formula & space group & system & lab value & method & remark & result \\
\hline
Au1 Ca1 Co1 Ge2 & I-4m2 & - & - & DFT (PBEsol) & - & magnetization M 0.24 μ_B/atom \\
Cd1 N2 Y6 Zn1 & P4/mmm & (1,1) superlattice & - & WC & - & density of states within about 0.4 eV of the Fermi energy 0.932 states/eV per atom \\
S2 Se6 Sn1 Ti1 Zr2 & Cm & (2,2) superlattice & - & BEEF-vdW & - & density of states within about 0.4 eV of the Fermi energy 0.186 states/eV per atom \\
H1 Se2 V1 & - & 2D sheet, parallel bilayer, Se-on-V stacking & - & HSE06+D3 & - & calculated lowest direct band-gap energy E_dir 2.610 eV; bilayer E_bind per unit area 0.328 J m-2 \\
Co1 Zr2 & I4/mmm & - & - & DFT-LDA & - & magnetization M 0.08 μ_B/atom \\
MgZnC & P4/mmm & 2 + 2 superlattice & - & r2SCAN meta-GGA & - & mean atomic volume 12.2 Å3/atom \\
BaSrAu2Si2 & P-6m2 & 3 + 3 superlattice & - & r2SCAN meta-GGA & - & mean atomic volume 25.8 Å3/atom \\
Cu2InAlS2TeSe & P1 & 3 + 3 superlattice & - & DFT (PBEsol) & - & effective mass of electrons 0.10 m_e \\
SiP & - & sheet, two layers, turned 180°, P over Si & - & r2SCAN+D3(BJ) & - & bilayer E_bind per unit area 0.295 J m-2 \\
HfNi4Ag & F-43m & - & - & SCAN & - & density of states within about 0.4 eV of the Fermi energy 0.693 states/eV per atom \\
Cr3 Ge1 & P6_3/mmc & - & - & DFT (PBEsol) & - & mean atomic volume 11.8 Å3/atom \\
Al2 Co2 Pt2 Ta1 Ti1 & Pmm2 & (1,1) superlattice & - & MACE-MPA-0 (machine-learned potential) & - & formation energy from the elements -0.58 eV per atom \\
Au6CuPdIn2 & P3m1 & 1 + 1 superlattice & - & r2SCAN+rVV10 & doubtful: it includes the strain energy of another functional's geometry & formation energy from the elements -0.05 eV per atom \\
Ga1 Nb1 O6 Sr2 & Fm-3m & - & - & HSE06 hybrid DFT & - & effective mass of electrons 1.17 m_e \\
Ir1 Mn1 Pt2 & P4/mmm & - & - & r2SCAN meta-GGA & not the ground state & elastic tensor component C13 187.8 GPa; elastic tensor component C33 377.1 GPa; elastic tensor component C44 150.1 GPa; maximum spin magnetic moment on a single atom 3.930 μB; M_orb for the most magnetic atomic species 0.055 μB; νH 0.286 \\
C1 Ru1 Y2 Zn1 & P4/mmm & - & - & HSE06 hybrid DFT & doubtful: it includes the strain energy of another functional's geometry & formation energy from the elements -0.52 eV per atom \\
Pt6AgAu & P4/mmm & 1 + 1 superlattice & - & r2SCAN meta-GGA & - & formation energy from the elements 0.03 eV per atom \\
Ga1 Ge1 Hf4 & P4/nbm & (1,1) superlattice & - & PET-MAD-S 1.6 (machine-learned potential) & - & VRH shear modulus G 74.94 GPa; E_VRH 183.4 GPa; νH 0.224; polycrystalline P-wave velocity 4.141 km s⁻¹; vt (polycrystal) 2.470 km s⁻¹; elastic Debye temperature θD 303.5 K \\
C2 Cr1 V4 Zr1 & C2/m & (2,2) superlattice & - & SevenNet-0 (machine-learned potential) & - & mean atomic volume 11.7 Å3/atom \\
ZnWN2 & P63mc & - & - & HSE06 hybrid DFT & doubtful & calculated bandgap energy 0.41 eV \\
ordered Mo0.5W0.5 & P4/mmm & (3,3) superlattice & - & r2SCAN meta-GGA & - & calculated bandgap energy 0.00 eV \\
TlAlPSb & Pmm2 & - & - & PET-OMat-S+D3(BJ) (machine-learned potential) & - & formation energy from the elements 0.06 eV per atom \\
L12 FePt3 & - & - & formation enthalpy = -82.6 kJ/mol (give or take 0.024) & DFT-LDA & not the ground state & formation energy from the elements -0.14 eV per atom \\
Al1 K1 Sb1 & C2/m & - & - & r2SCAN meta-GGA & - & directional harmonic mean hole mass ⟨1/mh*⟩⁻¹ 0.465 m_e \\